| crystal | space group | system | measured | functional | remark | result |
|---|---|---|---|---|---|---|
| X1-lanthanum oxyorthosilicate | - | - | optical gap 4.94 eV (undoped, indirect Tauc plot, diffuse reflectance) | HSE06 | - | computed smallest direct band-gap energy E_g,dir 6.27 eV; computed band gap with SOC 6.20 eV; ρ_calc 5.45 g/cm^3; decomposition energy (negative if stable) -35 meV per atom |
| Bi1 K1 Na11 Nb3 O16 | Cm, no. 8 | - | - | r2SCANh | - | computed smallest direct band-gap energy E_g,dir 3.74 eV; ρ_calc 4.26 g/cm^3; decomposition energy (negative if stable) 26 meV per atom |
| Ba1 Cs2 I6 Sr1 | P21/c, no. 14 | - | - | HSE06 | - | computed smallest direct band-gap energy E_g,dir 5.12 eV |
| Au4 Cu1 F47 P8 Sb4 | P1, no. 1 | - | - | HSE06+D3 | - | computed smallest direct band-gap energy E_g,dir 3.49 eV; computed band gap with SOC 3.32 eV; ρ_calc 4.04 g/cm^3; decomposition energy (negative if stable) 166 meV per atom |
| germanium disulfide | P-3m1, no. 164 | - | GeS2 (amorphous): optical gap 3.2 eV (298 K, approximate) | HSE06 | - | computed smallest direct band-gap energy E_g,dir 2.02 eV; computed band gap with SOC 1.48 eV |
| Ir1 Li1 O6 Sr2 | Cmc21, no. 36 | - | - | HSE06 | - | computed smallest direct band-gap energy E_g,dir 0.51 eV |
| Ge2 O5 Zn1 | P21/c, no. 14 | - | - | HSE06 | - | computed smallest direct band-gap energy E_g,dir 3.42 eV; computed band gap with SOC 3.13 eV |
| Ag10 Al5 F28 Ga1 | P4/m, no. 83 | - | - | HSE06 | - | computed smallest direct band-gap energy E_g,dir 3.80 eV; computed band gap with SOC 3.73 eV |
| Al1 Ga1 Mg1 O4 | P4122, no. 91 | - | - | HSE06 | - | computed smallest direct band-gap energy E_g,dir 5.60 eV; computed band gap with SOC 5.59 eV |
| GaSbSiSe2 | P63mc | - | - | HSE06 | - | computed smallest direct band-gap energy E_g,dir 1.35 eV |
| Ca3 Cd1 Mg1 O5 | Cm, no. 8 | - | - | HSE06 | - | computed smallest direct band-gap energy E_g,dir 4.53 eV |
| orthorhombic gadolinium aluminate | - | - | optical gap 7.08 eV (host exciton energy), density 7.44 g/cm³ (perovskite, from unit-cell volume) | HSE06 | - | computed smallest direct band-gap energy E_g,dir 6.92 eV; ρ_calc 7.45 g/cm^3; decomposition energy (negative if stable) -8 meV per atom |
| Ac4 Cl1 O8 P1 Si2 | P21/m, no. 11 | - | - | HSE06 | - | computed smallest direct band-gap energy E_g,dir 3.18 eV; computed band gap with SOC 3.09 eV |
| Ba3O2Te | Immm | - | - | r2SCAN+rVV10 | - | computed smallest direct band-gap energy E_g,dir 2.17 eV |
| Al2 Ge1 Se8 Zn3 | P-4, no. 81 | - | - | HSE06 | - | computed smallest direct band-gap energy E_g,dir 2.19 eV; computed band gap with SOC 2.01 eV |
| cinnabar-type mercury telluride | - | - | HgTe (F-43m): band gap 0 eV (a semimetal, at an unstated temperature) | HSE06 | - | computed smallest direct band-gap energy E_g,dir 1.19 eV |
| Mg1 O3 Zn2 | P63mc, no. 186 | - | Mg1 O3 Zn2 (alloy, P63mc): band gap 3.99 eV (film, optical transmission) | HSE06 | - | computed smallest direct band-gap energy E_g,dir 3.12 eV; ρ_calc 4.72 g/cm^3; decomposition energy (negative if stable) 28 meV per atom |
| witherite (BaCO3) | Pnma | - | - | HSE06 | - | computed smallest direct band-gap energy E_g,dir 6.28 eV; computed band gap with SOC 6.29 eV |
| As4 Ga3 Li1 Zn1 | P-42m, no. 111 | - | - | HSE06 | - | computed smallest direct band-gap energy E_g,dir 1.09 eV; computed band gap with SOC 1.00 eV |
| In14 Li1 O24 Ru1 | P-1, no. 2 | - | - | HSE06 | - | computed smallest direct band-gap energy E_g,dir 2.50 eV |
| sodium molybdate | P-1, no. 2 | - | Na2MoO4 (Fd-3m): optical gap 4.57 eV (absorption edge from [F(R)hv]^2 plot, UV-Vis diffuse reflectance) | HSE06 | - | computed smallest direct band-gap energy E_g,dir 6.02 eV; computed band gap with SOC 6.02 eV |
| Ca9Zn(AsO4)6(O2) | P1 | - | - | HSE06 | - | computed smallest direct band-gap energy E_g,dir 4.23 eV; computed band gap with SOC 4.22 eV |
| Ge1 Li2 S4 Zn1 | Pc, no. 7 | - | band gap 3.49 eV (β, monoclinic); Ge1 Li2 S4 Zn1 (α, orthorhombic): density 2.922 g/cm³ (X-ray density) | HSE06 | - | computed smallest direct band-gap energy E_g,dir 4.04 eV; computed band gap with SOC 3.93 eV; ρ_calc 2.88 g/cm^3; decomposition energy (negative if stable) -26 meV per atom |
| Er1 Rb1 Se3 Zn1 | Cmcm, no. 63 | - | - | HSE06 | 4f levels left out | computed smallest direct band-gap energy E_g,dir 3.10 eV; computed band gap with SOC 2.96 eV |
| Cd3 Se2 Te1 | Imm2, no. 44 | - | - | HSE06 | - | computed smallest direct band-gap energy E_g,dir 1.30 eV; computed band gap with SOC 1.13 eV; ρ_calc 5.56 g/cm^3; decomposition energy (negative if stable) 10 meV per atom |
| Al1 N1 O1 Zn1 | Pmc21, no. 26 | - | - | HSE06 | - | computed smallest direct band-gap energy E_g,dir 3.87 eV |
| Al1 S2 Sc1 Se1 | Cmc21, no. 36 | - | - | HSE06 | - | computed smallest direct band-gap energy E_g,dir 2.66 eV; ρ_calc 2.87 g/cm^3; decomposition energy (negative if stable) 24 meV per atom |
| Bi4Ti3O12 | I4/mmm | - | density 7.96 g/cm³ (tetragonal); Bi4Ti3O12 (phase not stated): band gap 3.1 eV | HSE06 | - | computed smallest direct band-gap energy E_g,dir 3.60 eV; computed band gap with SOC 2.31 eV; ρ_calc 8.24 g/cm^3; decomposition energy (negative if stable) 63 meV per atom |
| As1 Cu1 Ra4 S3 | P63/mmc, no. 194 | - | - | HSE06 | - | computed smallest direct band-gap energy E_g,dir 1.29 eV; computed band gap with SOC 1.25 eV |
| Cl4 Cs2 Na1 Rh1 | P4/mmm, no. 123 | - | - | HSEsol | - | computed smallest direct band-gap energy E_g,dir 2.27 eV; ρ_calc 3.66 g/cm^3 |
| cubic silver oxide | - | - | band gap 1.2 eV (300 K), band gap 1.46 eV | HSE06 | - | computed smallest direct band-gap energy E_g,dir 1.14 eV; computed band gap with SOC 0.99 eV |
| O7 Pb2 Zr2 | Imma, no. 74 | no spin | - | r2SCAN | - | computed smallest direct band-gap energy E_g,dir 0.47 eV |